{"compound": "In2AgLi", "space_group": "Fm-3m", "method": "vdW-DF", "electronic density of states near the Fermi level (within about 0.2 eV) [states/eV per atom]": 0.339, "average band velocity magnitude at EF [10⁵ m/s]": 12.85}
{"compound": "MoCu6Zn", "space_group": "P4/mmm", "method": "AM05", "electronic density of states near the Fermi level (within about 0.2 eV) [states/eV per atom]": 0.709}
{"compound": "CuLi4Si", "space_group": "P4/mmm", "system": "at the lattice parameters of Au4CuSi", "method": "AM05", "electronic density of states near the Fermi level (within about 0.2 eV) [states/eV per atom]": 0.384}
{"compound": "Au2Pd2SnSb", "space_group": "I4mm", "method": "PBEsol", "electronic density of states near the Fermi level (within about 0.2 eV) [states/eV per atom]": 0.460, "GH [GPa]": 26.25, "Young's modulus (Voigt–Reuss–Hill average) [GPa]": 73.62, "elastic stiffness coefficient c11 [GPa]": 151.8, "elastic stiffness coefficient c12 [GPa]": 93.27, "elastic stiffness coefficient c13 [GPa]": 112.9}
{"compound": "Zr3La", "space_group": "Pmm2", "method": "sX-LDA", "electronic density of states near the Fermi level (within about 0.2 eV) [states/eV per atom]": 1.093, "average band velocity magnitude at EF [10⁵ m/s]": 2.982}
{"compound": "In2Se (diindium selenide)", "space_group": "P-3m1", "method": "WC", "electronic density of states near the Fermi level (within about 0.2 eV) [states/eV per atom]": 0.305, "average band velocity magnitude at EF [10⁵ m/s]": 8.393}
{"compound": "RhLaAs", "space_group": "P6_3/mmc", "method": "rev-vdW-DF2", "electronic density of states near the Fermi level (within about 0.2 eV) [states/eV per atom]": 1.013}
{"compound": "Mo4Cr", "space_group": "R-3m", "method": "AM05", "electronic density of states near the Fermi level (within about 0.2 eV) [states/eV per atom]": 0.675}
{"compound": "CuAsS", "space_group": "P-3m1", "method": "r2SCAN+SOC", "electronic density of states near the Fermi level (within about 0.2 eV) [states/eV per atom]": 0.270}
{"compound": "NiRh5", "space_group": "P4/mmm", "system": "at 4 gigapascals", "method": "SG4", "electronic density of states near the Fermi level (within about 0.2 eV) [states/eV per atom]": 1.414}
{"compound": "Sr2Ru4Si3Ge", "space_group": "Amm2", "system": "at 2.5 GPa", "method": "PBEsol", "electronic density of states near the Fermi level (within about 0.2 eV) [states/eV per atom]": 0.395}
{"compound": "Pb3C2Ge", "space_group": "Imm2", "method": "PBEsol+D3", "electronic density of states near the Fermi level (within about 0.2 eV) [states/eV per atom]": 0.173}
{"compound": "ZnInTi2", "space_group": "P4/mmm", "method": "LAK", "electronic density of states near the Fermi level (within about 0.2 eV) [states/eV per atom]": 1.076, "average band velocity magnitude at EF [10⁵ m/s]": 2.294}
{"compound": "Pt2S2SeTe", "space_group": "P3m1", "method": "rev-vdW-DF2", "electronic density of states near the Fermi level (within about 0.2 eV) [states/eV per atom]": 0.255, "GH [GPa]": 28.04, "Young's modulus (Voigt–Reuss–Hill average) [GPa]": 70.24, "elastic stiffness coefficient c11 [GPa]": 157.7, "elastic stiffness coefficient c12 [GPa]": 49.79, "elastic stiffness coefficient c13 [GPa]": 31.89}
{"compound": "In4PtPd3", "space_group": "Pm", "method": "r2SCAN+SOC", "electronic density of states near the Fermi level (within about 0.2 eV) [states/eV per atom]": 0.403}
{"compound": "PtSrGe3", "space_group": "I4mm", "system": "at the lattice parameters of SrNiGe3", "method": "HSE06", "electronic density of states near the Fermi level (within about 0.2 eV) [states/eV per atom]": 0.247}
{"compound": "Mg2ZnSi", "space_group": "Amm2", "method": "r2SCAN-L", "electronic density of states near the Fermi level (within about 0.2 eV) [states/eV per atom]": 0.278, "average band velocity magnitude at EF [10⁵ m/s]": 8.554}
{"compound": "CoCu2Sr2O2S2", "space_group": "I4/mmm", "method": "PBEsol", "electronic density of states near the Fermi level (within about 0.2 eV) [states/eV per atom]": 0.378, "spin polarization near the Fermi level [%]": -68.17, "largest on-site spin moment [μ_B]": 1.588, "observed": "ordered moment = 3.81 μB (for Co, powder neutron diffraction)"}
{"compound": "LiAu5Al", "space_group": "P4/mmm", "method": "PBEsol", "electronic density of states near the Fermi level (within about 0.2 eV) [states/eV per atom]": 0.309}
{"compound": "ZrNbV4", "space_group": "F-43m", "system": "on the lattice of TaNbV4", "method": "PBEsol", "electronic density of states near the Fermi level (within about 0.2 eV) [states/eV per atom]": 1.564, "intraband plasma frequency ωp (isotropic average) [eV]": 3.931, "direction-averaged ρλ [10⁻¹⁶ Ω m²]": 8.391}
{"compound": "Co2CsP2", "space_group": "I4/mmm", "method": "r2SCAN", "electronic density of states near the Fermi level (within about 0.2 eV) [states/eV per atom]": 0.445}
{"compound": "Ga3La2Y", "space_group": "P4/mmm", "method": "OFR2", "electronic density of states near the Fermi level (within about 0.2 eV) [states/eV per atom]": 0.466}
{"compound": "Heusler SnCo2Sc", "system": "at 10 gigapascals", "method": "optB88-vdW+SOC", "electronic density of states near the Fermi level (within about 0.2 eV) [states/eV per atom]": 0.383, "largest on-site spin moment [μ_B]": 0.597, "magnitude of the largest atomic orbital magnetic moment [μ_B]": 0.025, "observed": "SnCo2Sc (Fm-3m) at ambient pressure: ordered moment = 0.55 μB (for Co, magnetization at 5 K)"}
{"compound": "LaYGaZn", "space_group": "F-43m", "system": "on the lattice of LaYGaAl", "method": "PBEsol", "electronic density of states near the Fermi level (within about 0.2 eV) [states/eV per atom]": 0.897, "average band velocity magnitude at EF [10⁵ m/s]": 2.651, "intraband plasma frequency ωp (isotropic average) [eV]": 3.161, "direction-averaged ρλ [10⁻¹⁶ Ω m²]": 19.27}
{"compound": "TaTe2 (tantalum(IV) telluride)", "space_group": "P6_3/mmc", "system": "at the lattice parameters of VTe2", "method": "HSE06", "electronic density of states near the Fermi level (within about 0.2 eV) [states/eV per atom]": 0.658}
{"compound": "CoNiIr4", "space_group": "P4/mmm", "method": "PBEsol", "electronic density of states near the Fermi level (within about 0.2 eV) [states/eV per atom]": 1.205, "spin polarization near the Fermi level [%]": -2.93, "GH [GPa]": 189.7, "Young's modulus (Voigt–Reuss–Hill average) [GPa]": 476.1, "elastic stiffness coefficient c11 [GPa]": 612.3, "elastic stiffness coefficient c12 [GPa]": 166.5}
{"compound": "TaSiAs", "space_group": "P4/nmm", "method": "MS2", "electronic density of states near the Fermi level (within about 0.2 eV) [states/eV per atom]": 0.240}
{"compound": "AlAuV4C2", "space_group": "P-6m2", "method": "optB86b-vdW", "electronic density of states near the Fermi level (within about 0.2 eV) [states/eV per atom]": 0.509}
{"compound": "Fe2Si (diiron silicide)", "space_group": "P-3m1", "method": "TM", "electronic density of states near the Fermi level (within about 0.2 eV) [states/eV per atom]": 0.445, "spin polarization near the Fermi level [%]": 84.05, "largest on-site spin moment [μ_B]": 2.578}
{"compound": "TaTiGe2Si2", "space_group": "C2", "method": "HSE06", "electronic density of states near the Fermi level (within about 0.2 eV) [states/eV per atom]": 0.224}
{"compound": "ScGeSbTe4", "space_group": "R3m", "system": "-1.5% biaxial strain in the (0001) plane", "method": "r2SCAN+rVV10", "electronic density of states near the Fermi level (within about 0.2 eV) [states/eV per atom]": 0.108, "strain energy [meV/atom]": 3.443, "mean in-plane stress σ∥ (positive = tensile) [GPa]": -1.225}
{"compound": "GaRe5", "space_group": "Cmmm", "system": "(100)-plane biaxial strain: -3%", "method": "r2SCAN", "electronic density of states near the Fermi level (within about 0.2 eV) [states/eV per atom]": 0.849, "strain energy [meV/atom]": 37.77, "mean in-plane stress σ∥ (positive = tensile) [GPa]": -14.42}